First-principles data

Li10N3Br [P-6m2] | HSE | calculated smallest valence-to-conduction band separation at the same k-point 2.81 eV
LiBC [P63/mmc] | HSE | calculated smallest valence-to-conduction band separation at the same k-point 1.95 eV | crystal density 2.19 g/cc | formation energy with respect to competing phases -95 meV/atom
sodium barium phosphide (Na4BaP2) [R-3m] | HSE | calculated smallest valence-to-conduction band separation at the same k-point 1.62 eV
LaSbF8 [Cccm] | HSE | calculated smallest valence-to-conduction band separation at the same k-point 6.85 eV
lithium palladium oxide (Li2PdO3) [C2/m] | GGA-PBE | calculated smallest valence-to-conduction band separation at the same k-point 1.55 eV; vs observed: band gap 2.29 eV (UV-vis diffuse reflectance)
CsKBe2O3 [C2/m] | HSE | calculated smallest valence-to-conduction band separation at the same k-point 3.76 eV
ZrTi2N3I3 [Pmmn] | HSE | calculated smallest valence-to-conduction band separation at the same k-point 1.06 eV
lanthanum silver nickel oxide (La3AgNiO6) [R-3c] | r²SCAN | calculated smallest valence-to-conduction band separation at the same k-point 2.91 eV
strontium magnesium arsenide (SrMg2As2) [P-3m1] | GGA-PBE | calculated smallest valence-to-conduction band separation at the same k-point 1.48 eV
Ra3BiO3Br3 [Pnma] | HSE | calculated smallest valence-to-conduction band separation at the same k-point 5.03 eV
sodium hexachloroniobate [P312] | HSE | calculated smallest valence-to-conduction band separation at the same k-point 3.36 eV
intermetallic CsNaSn2 [P21/c] | HSE | calculated smallest valence-to-conduction band separation at the same k-point 1.34 eV
potassium silver cadmium sulfide (KAgCdS2) [Cmme] | HSEsol | calculated smallest valence-to-conduction band separation at the same k-point 2.92 eV | crystal density 4.23 g/cc | formation energy with respect to competing phases 32 meV/atom; vs observed: KAgCdS2 (alloy, P-3m1): band gap 1.92 eV (diffuse reflectance)
CuZn2AlSe4 [I-4] | HSE | calculated smallest valence-to-conduction band separation at the same k-point 2.20 eV
indium monofluoride [Fm-3m] | GGA-PBE | calculated smallest valence-to-conduction band separation at the same k-point 1.11 eV
BaPb2O3 [Cm] | HSE | calculated smallest valence-to-conduction band separation at the same k-point 2.20 eV
LiSbSe2 [P-3m1] | HSE | calculated smallest valence-to-conduction band separation at the same k-point 1.21 eV
calcium dysprosium vanadium oxide (CaDyV2O6) [P21] | r2SCAN+U (remark: 4f levels left out) | calculated smallest valence-to-conduction band separation at the same k-point 0.72 eV
strontium tin sulfide (SrSnS2) [P21/c] | HSE | calculated smallest valence-to-conduction band separation at the same k-point 2.00 eV
rubidium sodium lithium oxide (RbNaLi2O2) [P4/nmm] | r²SCAN | calculated smallest valence-to-conduction band separation at the same k-point 1.44 eV
intermetallic Li3Mn4AgBi4 [P-4m2] | r2SCAN+rVV10 | calculated smallest valence-to-conduction band separation at the same k-point 0.61 eV
KFe2Te3 [P21/m] | HSE | calculated smallest valence-to-conduction band separation at the same k-point 1.51 eV
Cs2NaP [P63/mmc] | r²SCAN | calculated smallest valence-to-conduction band separation at the same k-point 0.81 eV
rubidium platinum gold sulfide (RbPtAuS2) [C2/m] | HSE | calculated smallest valence-to-conduction band separation at the same k-point 2.85 eV
Lu3Ag3Sn2Se8 [R-3m] | HSE | calculated smallest valence-to-conduction band separation at the same k-point 0.78 eV
Na3GdBr6 [R-3] | r2SCAN+rVV10 | calculated smallest valence-to-conduction band separation at the same k-point 3.62 eV
rubidium lutetium indium bromide (Rb2LuInBr6) [P21/c] | HSE | calculated smallest valence-to-conduction band separation at the same k-point 3.97 eV
silver bismuth oxide (AgBiO2) [C2/c], ISPIN = 1 | r²SCAN | calculated smallest valence-to-conduction band separation at the same k-point 1.86 eV
Li2BO2 [C2/m] | HSE | calculated smallest valence-to-conduction band separation at the same k-point 4.07 eV | crystal density 1.89 g/cc | formation energy with respect to competing phases 77 meV/atom
Hg4CdO5 [Ama2] | r2SCAN+rVV10 | calculated smallest valence-to-conduction band separation at the same k-point 1.39 eV
lithium tetrafluoroborate [Cc] | PBE0 | calculated smallest valence-to-conduction band separation at the same k-point 11.24 eV | crystal density 1.87 g/cc | formation energy with respect to competing phases -90 meV/atom; vs observed: LiBF4 (orthorhombic): density 1.967 g/cm³
zinc manganese oxide (Zn3Mn5O12) [P1] | GGA-PBE | calculated smallest valence-to-conduction band separation at the same k-point 0.65 eV